Calculated properties

[HSE06 hybrid DFT] K2ZnGeTe4 (I-42m): theoretical band gap = 1.0 eV
[HSE06 hybrid DFT] tetragonal Ag2GaGeS4 (I-4): theoretical band gap = 0.0 eV
[HSE06 hybrid DFT] orthorhombic Ag2BiO3 (silver bismuth oxide) (Pnn2): theoretical band gap = 1.6 eV; vs observed: band gap 1.25 eV (orthorhombic Pnn2, ceramic, spectroscopic ellipsometry)
[HSE06 hybrid DFT] triclinic Cu3OF5 (P-1): theoretical band gap = 0.1 eV
[HSE06 hybrid DFT] PbTcO4Br (C2/m): theoretical band gap = 2.7 eV
[HSE06 hybrid DFT] monoclinic Na2TlBiSe4 (sodium thallium bismuth selenide) (P2/m): theoretical band gap = 0.4 eV
[HSE06 hybrid DFT] trigonal HoAlTeO6 (P-31c) (remark: 4f levels left out): theoretical band gap = 5.6 eV
[r2SCAN meta-GGA] Cu4Si (I4/m): theoretical band gap = 0.0 eV
[HSE06 hybrid DFT] monoclinic Na3TlPa2Se6 (sodium thallium protactinium selenide) (C2/m): theoretical band gap = 1.6 eV
[HSE06 hybrid DFT] triclinic (C8H6O4)(C4H4N2) (P-1): theoretical band gap = 3.8 eV
[HSE06 hybrid DFT] BaPtWO6 (P312): theoretical band gap = 3.3 eV
[HSE06 hybrid DFT] hexagonal V2Fe3Si (vanadium iron silicide) (P6_3/mmc): theoretical band gap = 0.0 eV